Mg2SnI6(11-20) surface in R3m was studied in r2SCAN+rVV10, where its surface energy σ equals 0.26 J/m2.
Within DFT-r2SCAN, Ac2Co in Pnma is found to have an atomic volume of 31.5 A^3/atom.
The (0001) surface of Rh2PtSn in R-3m (sites: 2) was studied in RPA, on RPBE's structures, where its adsorption energy of CO in the random phase approximation equals -1.15 eV.
Within DFT-r2SCAN, La4Co3Si3 in Amm2 is found to have a density of 6.08 g/cc, an energy relative to competing phases of 54 meV per atom, a cohesive energy (E_coh) of 4.92 eV atom⁻¹ and a density of states at the Fermi level of 0.53 per eV per atom.
Cs3KAu4 in P4/mmm was studied in r2SCAN+rVV10, where its compression modulus equals 18 GPa.
Within mBJ, Ga4As2O9 in Pbam is found to have a theoretical Eg^dir − Eg (mBJ) of 0.00 eV.
scheelite CaWO4 was studied in DFT-r2SCAN, where its density equals 6.14 g/cc, its energy relative to competing phases equals -130 meV per atom and its cohesive energy (E_coh) equals 6.43 eV atom⁻¹. Experiment gives it a density of 6.1 g/cm³ (scheelite, specific gravity).
Within DFT-r2SCAN, Ag37Bi2(0001) surface in P-3 is found to have an E_ads(S) from r2SCAN of -0.59 eV.
Within DFT-r2SCAN, Co3GeSi2 in P6/mmm is found to have a net magnetization of 0.00 Bohr magnetons per atom.
The (101) surface of MgGa2Te4 in I-4 was studied in r2SCAN+rVV10 (remark: may be polar), where its surface energy σ equals 0.50 J/m2.
BaLaZnFeO5 in P4mm was studied in DFT-HSE06, where its atomic volume equals 13.7 A^3/atom.
Ga4Ti7O16(0001) surface in R-3m was studied in DFT-r2SCAN, where its Ead (intact H2O, r2SCAN) equals -0.24 eV.
Ca2HfZrO6 in R3 was studied in DFT-r2SCAN (remark: without LO-TO splitting), where its highest optical phonon frequency at Γ equals 783 cm^-1.
SiC in Pbca was studied in DFT-r2SCAN, where its compression modulus equals 212 GPa. In the lab, SiC (β (3C), F-43m) shows a bulk modulus of 211 GPa (298 K, from elastic constants).
MgNiGa2(BO3)4 in P-1 was studied in DFT-r2SCAN, where its modulus of rigidity (G) equals 104 GPa and its E equals 261 GPa.
Within DFT-HSE06, KNaTl2Te4 in P4/mcc is found to have a theoretical electronic band gap of 0.29 eV.
Within DFT-r2SCAN, Ca2Hf3O8 in C2/m is found to have a formation enthalpy of -3.63 eV atom⁻¹.
Within DFT-r2SCAN, Sc2GeAs(10-11) surface in R-3m is found to have a WF of 3.14 eV.
NaOH·H2O in Pbca was studied in r2SCAN+rVV10, where its atomic volume equals 8.6 A^3/atom.
Within RPA, on RPBE's structures, orthorhombic Mo2C(100) surface (sites: 1) is found to have a ΔE_H* (RPA) of -0.96 eV.
Within r2SCAN+U, FeVSi2O6 in Pbca is found to have a formation enthalpy of -2.62 eV atom⁻¹.
Within DFT-PBEsol, the (100) surface of Pt2Zn in Pmma is found to have a surface energy σ of 1.50 J/m2.
PbCuO2 in Imma was studied in DFT-HSE06, where its formation enthalpy equals -0.84 eV atom⁻¹.
Within a fit to the RPA's screening (on r2SCAN's bands), LaAlSi2S6 in R3 is found to have a reciprocal screening length of 1.24 Å⁻¹.
Li2CdSnS4 in C2/m was studied in HSE06+D3, where its atomic volume equals 22.2 A^3/atom. Experimentally, Li2CdSnS4 (Pmn21) has a volume of 22.48 Å³/atom (296 K, diffraction).
Within DFT-r2SCAN, Pb2BeSi2O7 in C2/c is found to have a net magnetization of 0.00 Bohr magnetons per atom.
AuGa24B7N32 in P1 was studied in DFT-HSE06, where its theoretical electronic band gap equals 1.20 eV.
A neutral selenium vacancy (VSe) in SrCa2Cd2As2Se2 in R-3m (in the selenium-rich limit) was studied in DFT-r2SCAN, where its E_f equals 5.13 eV.
CuTaO3 in R-3 was studied in DFT-HSE06, where its atomic volume equals 12.1 A^3/atom.
Within r2SCAN+D4, MoS in P6_3/m is found to have a compression modulus of 39 GPa.
Ni3Ga3Si4 in Im-3m was studied in DFT-r2SCAN, where its density equals 6.12 g/cc, its cohesive energy (E_coh) equals 4.37 eV atom⁻¹ and its density of states at the Fermi level equals 0.159 per eV per atom.
Within r2SCAN+rVV10, Li2Ba2AgAsTe2 in P6_3mc is found to have a net magnetization of 0.00 Bohr magnetons per atom.